DFT results

LiNaTa$_{2}$O$_{6}$ (P4/mmm)
functional: SevenNet-l3i5+D3(BJ) (machine-learned potential)
mean atomic volume: 12.4 A^3/atom

B1 LuTe
functional: PBE+D3
formation energy: -1.14 eV per atom

ζ-Mn$_{2}$N, +1.2% uniaxial strain along [001]
functional: PBEsol
near-Fermi-level density of states (DOS, window half-width ≈ 0.4 eV): 0.780 states/eV per atom
DOS spin polarization near E$_{F}$: 4.57 %
maximum spin magnetic moment on a single atom: 2.086 Bohr magnetons
experiment: unstrained Mn2N (ξ-Fe2N type, Pbcn): ordered moment 1.4 μB (for Mn, 230 K, neutron diffraction)

SrAg$_{4}$Sb$_{2}$ (R$\bar{3}$m), on the lattice of SrAg4Bi2
functional: PBE
mean distance to the closest neighbouring atom: 2.951 angstrom
⟨d⟩ from the Sb site to its 10 NNs: 3.164 angstrom

Au$_{4}$Ag$_{5}$In$_{3}$ (P3m1)
functional: PBEsol
remark: doubtful
near-Fermi-level density of states (DOS, window half-width ≈ 0.4 eV): 0.255 states/eV per atom

Mo$_{2}$VSnS$_{8}$ (P$\bar{6}$m2)
functional: HSEsol
maximum spin magnetic moment on a single atom: 1.076 Bohr magnetons

Mg3B5C (Amm2)
functional: SevenNet-0 (machine-learned potential)
mean atomic volume: 9.2 A^3/atom

1T-TiSe$_{2}$ (P$\bar{3}$m1), +1.5% biaxial strain in the (0001) plane
functional: LDA
calculated bandgap energy: 0.00 eV
experiment: unstrained TiSe2 (P-3m1): band gap 0.07 eV

Pb$_{2}$TiSnO$_{6}$ (Pmm2)
functional: PBEsol
hole effective mass (harmonic mean over directions): 0.663 m₀

MnFe$_{2}$PdB$_{2}$ (Cmm2), +1% biaxial strain in the (100) plane
functional: PBEsol
longest Fe–X distance (X = first-shell neighbor): 2.801 angstrom
out-of-plane strain ε$_{⊥}$ for the (100) orientation: -0.971 %

B3 AlP, -1.6% biaxial strain in the (001) plane
functional: PBEsol+D3(BJ)
hole effective mass (harmonic mean over directions): 0.361 m₀
elastic strain energy: 4.245 meV/atom
average in-plane normal stress (+ tensile, − compressive): -2.123 GPa

SnSiGe$_{2}$ (P$\bar{4}$m2), +1.2% uniaxial strain along [001]
functional: HSE06
calculated bandgap energy: 0.44 eV

NaCa$_{2}$V$_{3}$O$_{10}$ (P4/mmm)
functional: PBE
remark: doubtful: the gap is so narrow that the bands may be inverted
hole effective mass (harmonic mean over directions): 2.009 m₀

KNbO$_{3}$ (Amm2)
functional: PET-OMat-S (machine-learned potential)
mean atomic volume: 13.7 A^3/atom
experiment: volume 12.94 Å³/atom (diffraction)

TaNbN$_{2}$ (Imm2)
functional: PBEsol
calculated bandgap energy: 0.37 eV

C15 ZrV2 (Fd-3m)
functional: RPBE
mean atomic volume: 17.0 A^3/atom
experiment: volume 17.09 Å³/atom (diffraction)

stannite Cu2ZnGeSe4 (I-42m), +2% biaxial strain in the (001) plane
functional: MACE-MPA-0 (machine-learned potential)
mean atomic volume: 22.9 A^3/atom
experiment: unstrained Cu2ZnGeSe4 (I-42m): volume 21.73 Å³/atom (diffraction)

rock-salt InAs
functional: PBEsol
near-Fermi-level density of states (DOS, window half-width ≈ 0.2 eV): 0.564 states/eV per atom
average Fermi velocity: 8.504 10⁵ m/s

Ca2MoFeSi2 (P-4m2), at 1.5 GPa
functional: PBEsol
net magnetic moment μ: 0.38 μ_B/atom

rock-salt SrO (Fm-3m)
functional: PBE
mean atomic volume: 17.4 A^3/atom
experiment: volume 17.01 Å³/atom (diffraction)

Pd$_{2}$Si$_{3}$ (P$\bar{3}$m1)
functional: PBE
mean atomic volume: 16.0 A^3/atom

Ti$_{4}$S$_{5}$TeSe$_{2}$ (Cm), on the lattice of Sn4S5TeSe2
functional: LDA
remark: doubtful: the gap is so narrow that the bands may be crossed or inverted
calculated direct gap E$_{g}$,dir: 0.068 eV

1T-PtSe2 (P-3m1), +2.4% uniaxial strain along [1-100]
functional: vdW-DF-cx
near-Fermi-level density of states (DOS, window half-width ≈ 0.2 eV): 0.245 states/eV per atom

InBN$_{2}$ (R3m)
functional: GW (G0W0 from PBE)
calculated bandgap energy: 1.52 eV

Mn$_{2}$CoNi (P4/mmm), +3.6% shear strain between [100] and [001]
functional: MEAM (force field)
elastic strain energy: 4.155 meV/atom
τ$_{shear}$: 3.210 GPa

InAlN$_{2}$ (P3m1), -1% biaxial strain in the (0001) plane
functional: PBEsol
out-of-plane strain ε$_{⊥}$ for the (0001) orientation: 0.570 %

PtS$_{2}$ (P$\bar{3}$m1)
functional: MACE-MPA-0 (machine-learned potential)
remark: doubtful: it includes the strain energy of another functional's geometry
formation energy: -0.29 eV per atom
experiment: formation enthalpy -108.8 kJ/mol

GaAsP$_{2}$, nanosheet
functional: r2SCAN
remark: doubtful
ionization potential: 5.82 eV

antifluorite Mg$_{2}$Pb, -3% uniaxial strain along [001]
functional: PBEsol
wavenumber of the lowest-lying optical phonon at the Brillouin zone centre (negative if imaginary): 174.1 cm⁻¹

chalcopyrite MgSiAs$_{2}$
functional: PET-OMAD-S (machine-learned potential)
bulk modulus B$_{0}$: 60 GPa

HfZr$_{3}$O$_{8}$ (P$\bar{4}$m2)
functional: PBE
lattice parameter a: 3.614 angstrom
c lattice constant: 10.54 angstrom
ρ$_{calc}$: 7.001 g cm⁻³
mean distance to the closest neighbouring atom: 2.076 angstrom
minimum distance from O to its nearest neighbors: 2.068 angstrom
longest O–X distance (X = first-shell neighbor): 2.079 angstrom

Hf$_{3}$ZrO$_{8}$ (P$\bar{4}$m2), +1.5% biaxial strain in the (100) plane, other dimensions held
functional: PBE0@PBE
calculated direct gap E$_{g}$,dir: 7.077 eV